Simulation summary

U2Co21B6 (space group Fm-3m)
functional: r²SCAN
largest atomic moment: 1.99 μB
magnetisation: 0.93 T
size of the spin polarisation at Fermi level: 78 %

CdInAsTe (space group R3m)
functional: r2SCAN+rVV10
volume: 31.2 Å³ per atom

ThHfZr2C4 (space group R3m)
functional: r²SCAN
formation energy: -0.77 eV per atom

scheelite-type CaMoO4
functional: DD-r2SCANH with spin-orbit coupling
computed band gap: 6.34 eV
measured: band gap 3.79 eV (tetragonal scheelite, powder, UV-vis diffuse reflectance)